Calculations on FeGa3 in P42/mnm with r2SCAN+D3 yield an a-axis lattice constant of 6.161 Å and a lattice constant c of 6.454 Å. In experiments on it, a = 6.263, c = 6.555 Å (tetragonal FeGa3 type, powder, X-ray diffraction).
With vdW-DF-cx, we obtain for potassium blue bronze (K3Mo10O30) an a-axis lattice constant of 18.437 Å, a b lattice parameter of 7.553 Å, a lattice constant c of 9.976 Å and an interaxial angle β of 118.36 degrees.
Calculations on Hg3AsS4Br in P6_3mc with optB88-vdW yield an a-axis lattice constant of 7.579 Å and a lattice constant c of 9.339 Å. In the lab, it shows a = 7.437, c = 9.347 Å (single crystal, 293 K, single-crystal X-ray diffraction).
With BLYP, we obtain for FeSi-type OsSi in P2_13 an a-axis lattice constant of 4.896 Å. In experiments on it, a = 4.729 Å.
Calculations on TlTaS3 in Pnma with PBE0 yield an a-axis lattice constant of 9.447 Å, a b lattice parameter of 3.517 Å and a lattice constant c of 14.530 Å. Experimentally, TlTaS3 (Pnma) has a = 9.228, b = 3.503, c = 14.209 Å (diffraction, on the paper's own axes).
Calculations on TbB2 in P6/mmm with MS2 yield an a-axis lattice constant of 3.260 Å and a lattice constant c of 3.892 Å. Experiment gives TbB2 (P6/mmm) a = 3.29, c = 3.878 Å (AlB2 type).
With PBE, we obtain for CsSmGeSe4 in P2_12_12_1 an a-axis lattice constant of 6.878 Å, a b lattice parameter of 7.184 Å and a lattice constant c of 18.820 Å. Measurements on it find a = 6.707, b = 7.067, c = 18.334 Å (298 K, diffraction, on the paper's own axes).
Calculations on Rb2Cu2TiS4 in P4_2/mcm with vdW-DF-cx yield an a-axis lattice constant of 5.544 Å and a lattice constant c of 13.108 Å. In experiments on it, a = 5.605, c = 13.154 Å (153 K, X-ray diffraction).
With optB88-vdW, we obtain for rhombohedral BiFeO3 in R3c an a-axis lattice constant of 5.602 Å and a lattice constant c of 13.829 Å. Measurements on it find a = 5.58, c = 13.9 Å (rhombohedrally distorted perovskite R3c).
Calculations on 1T-TiTe2 with r2SCAN+D3 yield an a-axis lattice constant of 3.771 Å and a lattice constant c of 6.586 Å. In experiments on it, a = 3.777, c = 6.498 Å (CdI2 type, X-ray diffraction).
Calculations on Ba2YInSe5 in Cmc2_1 with r2SCAN+D3 yield an a-axis lattice constant of 4.267 Å, a b lattice parameter of 18.824 Å and a lattice constant c of 13.332 Å. As measured, Ba2YInSe5 (Cmc21) has a = 4.252, b = 18.74, c = 13.271 Å (153 K, diffraction, on the paper's own axes).
With optB86b-vdW, we obtain for NaCl-type RbBr an a-axis lattice constant of 6.859 Å. As measured, RbBr (Fm-3m) has a = 6.9 Å.